DFT results

* Ta2HfMg3Nd2La2Ba2O18 in P2_1/c, No. 14: r2SCAN volume 13.1 Å³/atom
* strontium rhodium iridium boride (Sr2Rh3Ir2B4) in F222, No. 22: r2SCAN volume 14.3 Å³/atom
* rubidium magnesium hydride (RbMgH3) in P6_3/mmc, No. 194: r2SCAN volume 16.6 Å³/atom
* NH4CuSO3 in R-3: r2SCAN+U volume 9.8 Å³/atom
* cesium aluminum oxide (CsAlO2) in I4/mmm, No. 139: r2SCAN0 volume 17.7 Å³/atom [measured: CsAlO2 (Fd-3m): volume = 16.60 Å³/atom (diffraction)]
* actinium nitride (AcN) in Fm-3m, No. 225: r2SCAN volume 21.2 Å³/atom
* gadolinium yttrium oxide (Gd3Y13O24) in P1, No. 1: r2SCAN volume 15.1 Å³/atom
* chalcopyrite AgGaSe2 in I-42d: r2SCAN+rVV10 volume 24.5 Å³/atom [measured: volume = 24.42 Å³/atom (diffraction)]
* ordered Hg0.5Cd0.5P2 in C222_1, No. 20: r2SCAN+rVV10 volume 22.0 Å³/atom
* CsIn2SbAs in Pmmn: PBEsol volume 33.2 Å³/atom
* strontium platinum germanide (SrPtGe) in P2_13, No. 198: r2SCAN volume 24.2 Å³/atom
* Co-Ni compound Co25Ni4 in I-43m, No. 217: r2SCAN volume 10.8 Å³/atom
* Y-Mg-Ru compound Y2Mg3Ru in P4/mmm, No. 123: r2SCAN volume 23.7 Å³/atom
* Cu2BaGeTe4 in Ama2, No. 40: r2SCAN+rVV10 volume 30.0 Å³/atom
* Al2ZnGeN4 in I-4, No. 82: HSE06 volume 10.8 Å³/atom
* Ga2In2ZnHg3Cs4Te12 in C2/c, No. 15: r2SCAN volume 39.6 Å³/atom
* cesium tantalum oxide (Cs3TaO4) in P6_3mc, No. 186: PBE0 volume 28.0 Å³/atom
* InSn5Sb6 in P3m1: r2SCAN+rVV10 volume 29.1 Å³/atom
* lithium gold sulfide (Li3Au5S4) in R-3m, No. 166: HSEsol volume 19.3 Å³/atom
* In2Y7CN4 in P-3m1, No. 164: r2SCAN volume 18.8 Å³/atom
* LiAlB4 in P6/mmm: r2SCAN volume 8.6 Å³/atom
* Sc3Os3BeGe2 in P-62m: r2SCAN volume 15.2 Å³/atom
* α-GeTe in R3m, No. 160: r2SCAN+rVV10 volume 27.2 Å³/atom [measured: GeTe (Fm-3m): volume = 26.81 Å³/atom (diffraction)]
* platinum niobium oxide (Pt2Nb3O7) in Pmma, No. 51: r2SCAN volume 13.7 Å³/atom
* zinc silicide (Zn4Si) in R-3m, No. 166, spin-unpolarized: r2SCAN volume 14.6 Å³/atom
* CdP2 in I4122: r2SCAN+rVV10 volume 22.1 Å³/atom [measured: CdP2 (Pna21): volume = 23.07 Å³/atom (diffraction)]
* alpha-ThSi2-type LaSi2: r2SCAN volume 21.9 Å³/atom
* H2O in C222_1, No. 20: HSE06+D3 volume 8.5 Å³/atom [measured: volume = 8.13 Å³/atom (diffraction)]
* copper mercury zinc bromide (CuHgZnBr5) in C222, No. 21: r2SCAN+rVV10 volume 28.2 Å³/atom
* ZnAl4P4S in P3m1: r2SCAN volume 20.4 Å³/atom
* InBa11Sb2As7 in Iba2, No. 45: r2SCAN+rVV10 volume 34.8 Å³/atom
* Ti7B10N2 in R-3m, No. 166: r2SCAN volume 8.7 Å³/atom